Calculations on C4HfNbTa2 (#8) (-1.5% biaxial strain in the (001) plane) with DFT (r2SCAN) yield a density of states within about 0.2 eV of the Fermi level of 0.291 states/eV per atom, an energy relative to the unstrained cell of 11.73 meV/atom and a mean in-plane stress, positive in tension of -11.11 GPa. With GFN1-xTB (tight binding), we obtain for AlB3N4 (#6) (+2% uniaxial strain along [100], other dimensions held) (remark: doubtful) a hole mass (harmonic mean over directions) of 1.287 m_e. With DFT-PBE, we obtain for sodium metathioantimonite (NaSbS2) (#166) a volume of 23.5 Å³/atom. When NaSbS2 (P-1) is measured, the volume is 23.95 Å³/atom (diffraction). With SevenNet-0 (machine-learned potential), we obtain for cubic double perovskite strontium chromium rhenium oxide (+1.2% biaxial strain in the (110) plane) a volume of 12.6 Å³/atom.